DFT results

formula  symmetry  case  method  remark  result  measured
Ba4HfZr3O12  Im-3m  +1% biaxial strain in the (001) plane  DFT-LDA  -  elastic strain energy 3.185 meV/atom; mean in-plane stress (negative in compression) 3.776 GPa  -
InGaAlAs3  P3m1  -  HSE06 hybrid DFT  -  calculated band gap 0.52 eV  -
Sr2OTe  R-3m  -  PBE0@PBE  -  calculated Eg^dir 2.477 eV  -
L12 PdAu3  Pm-3m  -  DFT (PBE)  -  compression modulus 146 GPa  -
Cs2InGaSe4  I-42m  -  mBJ  -  hole conductivity effective mass (directional harmonic mean) 0.790 m0  -
B2 MgSc  Pm-3m  +1% uniaxial strain along [110]  DFT (PBEsol)  -  average DOS within approximately ±0.2 eV of the Fermi level 1.241 states/eV per atom; mean magnitude of the group velocity on the Fermi surface 3.016 10⁵ m/s; elastic strain energy 0.424 meV/atom; uniaxial stress (tension positive) 0.654 GPa  -
HfZrSnGeO8  Pm  -1.5% uniaxial strain along [001]  DFT (PBEsol)  -  electron band mass 0.38 m0  -
IrAuCd4Al2  R3m  -  SevenNet-l3i5 (machine-learned potential)  without LO-TO splitting  ω_max(Γ) 326 cm^-1  -
rock-salt MgO  -  -  r2SCAN+rVV10  -  volume 9.2 Å^3/atom  volume 9.33 Å³/atom (298 K, diffraction)
cubic CdSe  F-43m  -  DFT (PBE)  -  cell parameter a 6.197 Å; mass per unit volume 5.342 g cm⁻³; average nearest-neighbor distance ⟨dNN⟩ 2.683 Å  a = 6.052 Å (zincblende, 300 K), density 5.74 g/cm³ (zincblende, 300 K)
RbOH  Cmcm  +2% biaxial strain in the (001) plane, other dimensions held  DFT (PBE)  -  electron band mass 0.49 m0  -
Mn2FeZnC  P4/mmm  -  MACE-MPA-0 (machine-learned potential)  -  lowest Γ-point phonon frequency excluding acoustic modes (imaginary reported as negative) 137.2 cm^-1  -
SbF3  Fm-3m  -  mBJ  -  hole conductivity effective mass (directional harmonic mean) 1.022 m0  -
MnPS3  C2/m  +0.8% biaxial strain in the (001) plane  DFT-LDA  -  net spin moment 0.00 μB per atom  -
Si2CGe  P-4m2  -  LAK  -  volume 15.5 Å^3/atom  -
GaAlB2N4  Cm  -1% biaxial strain in the (100) plane  r2SCAN meta-GGA  -  calculated Eg^dir 4.513 eV  -
BAl7N8  P3m1  -  MS2  -  hole conductivity effective mass (directional harmonic mean) 0.860 m0  -
NaGaSSe  -  atomically thin sheet, on the lattice of InGaSSe  DFT (PBE)  -  average nearest-neighbor distance ⟨dNN⟩ 2.648 Å; thickness d from the bottommost to the topmost atom 5.936 Å; Na-site bond length averaged over the 4 nearest neighbours 2.919 Å  -
Li2HfMoO6  R3  +1.6% biaxial strain in the (0001) plane  revPBE  -  calculated Eg^dir 3.078 eV  -
Ga5AlN6  Cm  +4.5% biaxial strain in the (100) plane, other dimensions held  RPBE  -  electron band mass 0.13 m0  -
hcp Co  P63/mmc  -  WC  doubtful  mean magnitude of the group velocity on the Fermi surface 3.463 10⁵ m/s  -
Li6O2ClBr  P4/mmm  -  PBEsol+D3(BJ)  -  VRH shear modulus G 46.60 GPa; aggregate Young's modulus Y (VRH) 110.4 GPa; elastic stiffness coefficient c11 111.8 GPa; elastic stiffness coefficient c12 33.04 GPa; elastic stiffness coefficient c13 31.73 GPa  -
InCu7O4  C2/m  +2.4% biaxial strain in the (001) plane  optB88-vdW  -  volume 14.7 Å^3/atom  -
Ta2NbSi6  C222  -1.5% biaxial strain in the (001) plane  TPSS  -  calculated band gap 0.00 eV  -
BiP6  C2/m  +1.5% uniaxial strain along [001]  DFT (PBEsol)  -  volume 18.6 Å^3/atom  -
Sr2ZrPbS6  P-3m1  at 4.5 GPa  PET-OMat-S (machine-learned potential)  -  volume 23.2 Å^3/atom  -
Ga4NP2Sb  P-4m2  -  PET-OMAD-S (machine-learned potential)  -  E_f -0.18 eV atom⁻¹  -
ZrSeTe  -  atomically thin sheet, -2% biaxial strain in its plane  DFT (PBEsol)  -  average DOS within approximately ±0.2 eV of the Fermi level 0.298 states/eV per atom  -
pseudobrookite MgTi2O5  -  -1% biaxial strain in the (100) plane  GFN1-xTB (tight binding)  doubtful  electron band mass 2.28 m0  -
TaBiV2O10  Pm  -  DFT (PBE)  -  volume 14.0 Å^3/atom  -
CO2  P6222  -  DFT (PBEsol)  doubtful  hole conductivity effective mass (directional harmonic mean) 1.636 m0  -
NdRh3C  Pm-3m  -  DFT (PBEsol)  doubtful  E_f -0.06 eV atom⁻¹  -